Simulation summary

| Compound | Space group | System | Theory | Remark | Result | lab value |
|---|---|---|---|---|---|---|
| Pt3SeS3Te2 | P3m1 | under biaxial strain of -2.4% in the (0001) plane | HSE06+D3(BJ) | doubtful: it relaxed to a cell whose proportions differ from the given one's by over 8% | mean density of states in a window of roughly ±0.2 eV centred on E_F 0.199 states/eV per atom; E(ε) − E(0) 15.12 meV/atom; half-trace of the in-plane stress tensor (compression negative) -5.307 GPa | - |
| FePtCu2 | P4mm | keeping the FeNiCu2 lattice | TM | - | mean density of states in a window of roughly ±0.2 eV centred on E_F 0.584 states/eV per atom; mean magnitude of the group velocity on the Fermi surface 4.890 10⁵ m/s; near-E_F spin polarization -35.52 %; highest spin moment of any atom 2.563 Bohr magnetons | - |
| TiVNb6 | P4/mmm | keeping the TiVMo6 lattice | r²SCAN+SOC | - | mean density of states in a window of roughly ±0.2 eV centred on E_F 1.418 states/eV per atom | - |
| BaRuFeSe6 | P312 | - | PBEsol+SOC | - | mean density of states in a window of roughly ±0.2 eV centred on E_F 0.574 states/eV per atom; highest spin moment of any atom 1.405 Bohr magnetons; maximum absolute local orbital moment 0.094 Bohr magnetons | - |
| Mg3Hf4Zr2 | P-1 | at 2 GPa | HISS | - | mean density of states in a window of roughly ±0.2 eV centred on E_F 0.374 states/eV per atom | - |
| Y2ZnIn | P4/mmm | +1.2% strain applied along the [001] axis | GGA-PBEsol | - | mean density of states in a window of roughly ±0.2 eV centred on E_F 0.740 states/eV per atom; mean magnitude of the group velocity on the Fermi surface 3.110 10⁵ m/s; E(ε) − E(0) 0.508 meV/atom; applied uniaxial stress (σ > 0 for tension) 0.543 GPa | - |
| beta-ZrSi | Cmcm | +3% biaxial strain in the (010) plane | LAK | - | mean density of states in a window of roughly ±0.2 eV centred on E_F 0.315 states/eV per atom | - |
| CuO | P42/mmc | - | GGA-PBEsol | - | mean density of states in a window of roughly ±0.2 eV centred on E_F 0.545 states/eV per atom; mean magnitude of the group velocity on the Fermi surface 3.060 10⁵ m/s | - |
| Ca2Au4ZnGaIn2 | C222 | - | HISS | - | mean density of states in a window of roughly ±0.2 eV centred on E_F 0.379 states/eV per atom | - |
| HfTiMoAu | P4mm | - | HSE | doubtful | mean density of states in a window of roughly ±0.2 eV centred on E_F 0.608 states/eV per atom | - |
| HfZr2TiN4 | P-6m2 | - | HSEsol | - | mean density of states in a window of roughly ±0.2 eV centred on E_F 0.245 states/eV per atom | - |
| CaMg2La | Fm-3m | - | OFR2 | - | mean density of states in a window of roughly ±0.2 eV centred on E_F 0.913 states/eV per atom; mean magnitude of the group velocity on the Fermi surface 3.583 10⁵ m/s | - |
| Cu6InSn | Fm-3m | - | WC | - | mean density of states in a window of roughly ±0.2 eV centred on E_F 0.287 states/eV per atom | - |
| Ta2NbCN2 | Pm | - | HISS+SOC | - | mean density of states in a window of roughly ±0.2 eV centred on E_F 0.162 states/eV per atom | - |
| SrPdIrGe2 | I-4m2 | - | r²SCAN | - | mean density of states in a window of roughly ±0.2 eV centred on E_F 0.543 states/eV per atom; polarization-averaged intraband plasma energy 4.251 eV; intraband plasma frequency ω_p (E ∥ ab) 4.499 eV; c-axis unscreened plasma energy 3.706 eV; mean ρ_0 × λ over crystal directions 14.06 10⁻¹⁶ Ω m²; product of resistivity and electron mean free path in the ab plane 11.68 10⁻¹⁶ Ω m² | - |
| Co2FeAl | Fm-3m | +0.75% strain applied along the [111] axis | DFT-LDA | - | mean density of states in a window of roughly ±0.2 eV centred on E_F 0.380 states/eV per atom; mean magnitude of the group velocity on the Fermi surface 4.745 10⁵ m/s; near-E_F spin polarization 21.18 %; highest spin moment of any atom 2.637 Bohr magnetons | CoFe0.5Al0.5 (Pm-3m): ordered moment = 2.68 μB (film, 10 nm, for Fe, 300 K, XMCD sum rules) |
| AlIn3Te4 | Pm-3m | - | HSE | doubtful | mean density of states in a window of roughly ±0.2 eV centred on E_F 0.348 states/eV per atom | - |
| MnPt3Ga2 | P-3m1 | - | r²SCAN+SOC | not the ground state | mean density of states in a window of roughly ±0.2 eV centred on E_F 0.364 states/eV per atom; highest spin moment of any atom 4.094 Bohr magnetons; maximum absolute local orbital moment 0.015 Bohr magnetons | - |
| Ni2Ge | P63/mmc | -0.5% biaxial strain in the (11-20) plane | HISS | - | mean density of states in a window of roughly ±0.2 eV centred on E_F 0.362 states/eV per atom; E(ε) − E(0) 0.473 meV/atom; half-trace of the in-plane stress tensor (compression negative) -1.241 GPa | - |
| NiSn | P63/mmc | keeping the PtSn lattice | rSCAN | - | mean density of states in a window of roughly ±0.2 eV centred on E_F 0.673 states/eV per atom; mean magnitude of the group velocity on the Fermi surface 5.792 10⁵ m/s; highest spin moment of any atom 0.000 Bohr magnetons | - |
| Ni3Ag3Sn2 | P-6m2 | - | AM05 | - | mean density of states in a window of roughly ±0.2 eV centred on E_F 0.591 states/eV per atom | - |
| La2Ag3NiAl2 | P3m1 | - | r²SCAN | - | mean density of states in a window of roughly ±0.2 eV centred on E_F 0.700 states/eV per atom | - |
| V2CSn | R-3m | - | r²SCAN | - | mean density of states in a window of roughly ±0.2 eV centred on E_F 0.903 states/eV per atom; mean magnitude of the group velocity on the Fermi surface 3.302 10⁵ m/s; polarization-averaged intraband plasma energy 4.895 eV; intraband plasma frequency ω_p (E ∥ ab) 5.306 eV; c-axis unscreened plasma energy 3.948 eV; mean ρ_0 × λ over crystal directions 8.923 10⁻¹⁶ Ω m² | - |
| TiMoRu2 | Cmcm | - | DFT-LDA | - | mean density of states in a window of roughly ±0.2 eV centred on E_F 0.910 states/eV per atom | - |
| NbPt3 | P4/mmm | - | r²SCAN | - | mean density of states in a window of roughly ±0.2 eV centred on E_F 0.759 states/eV per atom; mean magnitude of the group velocity on the Fermi surface 5.718 10⁵ m/s; polarization-averaged intraband plasma energy 7.073 eV; intraband plasma frequency ω_p (E ∥ ab) 7.983 eV; c-axis unscreened plasma energy 4.756 eV; mean ρ_0 × λ over crystal directions 6.471 10⁻¹⁶ Ω m² | - |
| Pt2Mo-type VNi2 | - | (010) biaxial strain, ε_∥ = +1.6%, ε_⊥ = 0 | OFR2 | - | mean density of states in a window of roughly ±0.2 eV centred on E_F 0.899 states/eV per atom; mean magnitude of the group velocity on the Fermi surface 3.291 10⁵ m/s | - |
| Mg2PtAg | Fm-3m | - | GGA-PBEsol | - | mean density of states in a window of roughly ±0.2 eV centred on E_F 0.315 states/eV per atom; mean magnitude of the group velocity on the Fermi surface 10.42 10⁵ m/s; arithmetic mean of the Voigt and Reuss shear moduli 34.58 GPa; E_Hill 93.13 GPa; second-order elastic constant C11 117.4 GPa; second-order elastic constant C12 93.14 GPa | - |
| PtCu4 | I4/m | - | HSE | - | mean density of states in a window of roughly ±0.2 eV centred on E_F 0.237 states/eV per atom | - |
| dhcp Pd | P63/mmc | - | LAK | - | mean density of states in a window of roughly ±0.2 eV centred on E_F 2.302 states/eV per atom; mean magnitude of the group velocity on the Fermi surface 2.133 10⁵ m/s | - |
| Mg4CuGa | I422 | - | vdW-DF3-opt1 | - | mean density of states in a window of roughly ±0.2 eV centred on E_F 0.378 states/eV per atom | - |
| Cr2Co | Fd-3m | - | optPBE-vdW | - | mean density of states in a window of roughly ±0.2 eV centred on E_F 1.122 states/eV per atom | - |
| CaNiC2 | Amm2 | - | r²SCAN | - | mean density of states in a window of roughly ±0.2 eV centred on E_F 0.113 states/eV per atom | - |